First-principles data

Q: What does SevenNet-l3i5 (machine-learned potential) give for ordered Mo$_{0.375}$W$_{0.625}$ (space group C2, no. 5) (remark: without LO-TO splitting)?
A: The highest-frequency Γ mode without LO–TO splitting is 225 cm^-1.

Q: What does DFT-r2SCAN give for KGeO$_{6}$I (space group P312, no. 149) (remark: without LO-TO splitting)?
A: The highest-frequency Γ mode without LO–TO splitting is 716 cm^-1.

Task: estimate the DFT-r2SCAN result for PdZnSb₂ (space group P3̄m1, no. 164).
Answer: electronic density of states near the Fermi level (within about 0.2 eV) 0.372 states/eV per atom, Fermi velocity averaged over the Fermi surface 6.883 10⁵ m/s, direction-averaged Drude plasma frequency 5.646 eV, Drude plasma frequency for light polarized in the basal plane 5.911 eV, ω$_{p}$ ∥ c 5.074 eV and direction-averaged ρλ 14.09 10⁻¹⁶ Ω m²

Task: estimate the PBEsol+D3(BJ) result for Li$_{2}$GaBS$_{4}$ (space group I$\bar{4}$, no. 82).
Answer: electron effective mass 0.46 m0

Experiment gives unstrained HgS (F-43m) a volume of 25.05 Å³/atom (diffraction).
Q: What does PET-MAD-S 1.6+D3(BJ) (machine-learned potential) give for zinc-blende HgS (uniaxial [001] strain of +1%)?
A: The mean atomic volume is 26 Å³/atom.

Task: estimate the RPA@r2SCAN result for CuVO$_{3}$ (space group Cm, no. 8) (remark: doubtful: it includes the strain energy of another functional's geometry).
Answer: heat of formation -1.7 eV/atom

Task: estimate the MS0 result for KOsF$_{6}$ (space group R$\bar{3}$, no. 148).
Answer: largest on-site spin moment 2.261 μB

Task: estimate the PET-OMat-S (machine-learned potential) result for Hf$_{2}$Mn$_{3}$Ga (space group R$\bar{3}$m, no. 166).
Answer: heat of formation -0.3 eV/atom

Task: estimate the DFT-HSE06 result for AuCu$_{4}$InSn$_{2}$ (space group Pmm2, no. 25) (remark: doubtful: it relaxed to a cell whose proportions differ from the given one's by over 8%).
Answer: electronic density of states near the Fermi level (within about 0.4 eV) 0.299 states/eV per atom and frequency of the highest optical mode at Γ in the computed cell 202.2 cm^-1

Task: estimate the rVV10 result for Ta6Te3S (space group Amm2).
Answer: mean atomic volume 22 Å³/atom

Q: What does EAM (force field) give for Co$_{2}$PdNi$_{2}$ (space group C2/m, no. 12)?
A: The lowest zone-centre optic mode frequency (negative when imaginary) is 152.5 cm^-1.

Task: estimate the HISS result for NbTi$_{2}$Mo$_{5}$ (space group I4/mmm, no. 139) (constrained to the NbW$_{2}$Mo$_{5}$ lattice).
Answer: calculated band gap 0.0 eV

Q: What does r2SCAN+D3(BJ)-ATM give for Sc$_{2}$AlN$_{3}$ (space group C2/m, no. 12)?
A: The mean atomic volume is 10 Å³/atom.

Q: What does DFT-PBEsol give for hafnon (HfSiO$_{4}$)?
A: The stiffness matrix element C44 is 112.2 GPa, the frequency of the highest optical mode at Γ in the computed cell is 1017 cm^-1, the polycrystalline Poisson's ratio ν (Hill average) is 0.296, the v$_{L}$ (polycrystal) is 7.394 km/s, the aggregate shear-wave velocity V$_{S}$ is 3.982 km/s and the Debye temperature Θ$_{D}$ from the average sound velocity is 600.7 K.

Q: What does DFT-r2SCAN give for NbAgCu$_{4}$ (space group F$\bar{4}$3m, no. 216) (constrained to the NbRuCu$_{4}$ lattice) (remark: without LO-TO splitting)?
A: The highest-frequency Γ mode without LO–TO splitting is 393 cm^-1.

Experimentally, BaSe2 (C2/c) has a volume of 33.10 Å³/atom (diffraction).
Q: What does AM05 give for BaSe$_{2}$ (space group I4/mmm, no. 139) (remark: doubtful: it relaxed to a cell whose proportions differ from the given one's by over 8%)?
A: The mean atomic volume is 37 Å³/atom.

Q: What does DFT (LDA) give for Cu2SnBr6 (space group R-3) (remark: without LO-TO splitting)?
A: The highest-frequency Γ mode without LO–TO splitting is 228 cm^-1.

Task: estimate the PET-OMAD-S (machine-learned potential) result for MgCdSTe (space group R3m, no. 160).
Answer: mean atomic volume 28 Å³/atom

Experimentally, ScCuS2 (P3m1) has a smallest direct gap of 2.3 eV (optical absorption).
Task: estimate the HISS result for ScCuS$_{2}$ (space group R$\bar{3}$m, no. 166).
Answer: calculated minimum direct energy gap 3.840 eV

Q: What does optPBE-vdW give for Mn$_{2}$AlGe (space group I4mm, no. 107) (uniaxial [110] strain of +1%) (remark: doubtful: the average over energy may be far from the value at the Fermi level itself, and can even change the other way)?
A: The electronic density of states near the Fermi level (within about 0.2 eV) is 0.703 states/eV per atom.

Task: estimate the DFT-PBEsol result for NaMgTlF$_{4}$ (space group I4mm, no. 107).
Answer: harmonic mean of the directional hole effective masses 0.979 m0

Q: What does MACE-MPA-0 (machine-learned potential) give for Nd2PSb (space group P4/mmm) (remark: not the ground state; without LO-TO splitting)?
A: The highest-frequency Γ mode without LO–TO splitting is 160 cm^-1.

Task: estimate the PET-MAD-S 1.6 (machine-learned potential) result for ordered Ga$_{0.5}$Al$_{0.5}$N (space group P4/mmm, no. 123) (biaxially strained by +2% in the (100) plane).
Answer: ΔE vs. the undeformed cell 13.39 meV atom⁻¹ and mean in-plane stress (negative in compression) 11.89 GPa

Task: estimate the HSE06+D3(BJ) result for Ga$_{2}$S$_{2}$BrI (space group Pmm2, no. 25) (remark: without LO-TO splitting).
Answer: highest-frequency Γ mode without LO–TO splitting 364 cm^-1

Q: What does optB88-vdW give for Zr$_{2}$Al$_{3}$ (space group P4/m, no. 83)?
A: The calculated band gap is 0.0 eV.

Measurements on unstrained GeS2 (I-42d) find a volume of 22.88 Å³/atom (diffraction).
Q: What does HISS give for GeS2 (space group I-42d) (-1.2% biaxial strain in the (110) plane)?
A: The mean atomic volume is 24 Å³/atom.

Task: estimate the HSE06+BSE result for orthorhombic MgSiN$_{2}$.
Answer: RI at 589 nm (incl. excitons) 2.142

Q: What does r2SCAN+D3(BJ) give for Na$_{2}$PbSe$_{2}$ (space group P$\bar{3}$m1, no. 164) (remark: doubtful: it includes the strain energy of another functional's geometry)?
A: The heat of formation is -1.0 eV/atom.

Task: estimate the GW (G0W0 from HSE06) result for Ca$_{3}$SiO$_{5}$ (space group P$\bar{4}$3m, no. 215).
Answer: calculated minimum direct energy gap 5.819 eV

Q: What does DFT-PBEsol give for Ba$_{2}$Cd$_{2}$Au$_{4}$LiZn (space group C222, no. 21)?
A: The lowest zone-centre optic mode frequency (negative when imaginary) is 34.11 cm^-1.

Q: What does DFT-r2SCAN give for TiRu$_{4}$Pt (space group F$\bar{4}$3m, no. 216) (constrained to the TiCo$_{4}$Pt lattice)?
A: The mean nearest-neighbour distance is 2.483 Å and the mean Ru-site bond distance (CN = 6) is 2.356 Å.

Task: estimate the PET-MAD-S 1.6 (machine-learned potential) result for Hf$_{2}$Ti$_{4}$CN$_{5}$ (space group P3m1, no. 156).
Answer: stiffness matrix element C44 187.6 GPa, polycrystalline Poisson's ratio ν (Hill average) 0.233, v$_{L}$ (polycrystal) 7.343 km/s, aggregate shear-wave velocity V$_{S}$ 4.330 km/s and Debye temperature Θ$_{D}$ from the average sound velocity 654.6 K